Computed values

Within DFT (r2SCAN), Mg8Hg3PdS12(01-1) surface in No. 1 (remark: may be polar) is found to have a γ_surf of 0.58 J m⁻².

Experiment gives Ba2MgMoO6 (Fm-3m) a band gap of 2.7 eV (powder, diffuse reflectance). Within hybrid DFT (HSE06), Ba2MgMoO6 in Fm-3m is found to have a calculated band gap E_g of 3.46 eV.

Within r²SCAN+rVV10, Ca3AsN in No. 221 is found to have a ΔE_f of -1.32 eV atom⁻¹.

Within r²SCAN+rVV10, Ag2BeSnSe4 in I-42m is found to have a net magnetization of 0.00 μB/atom.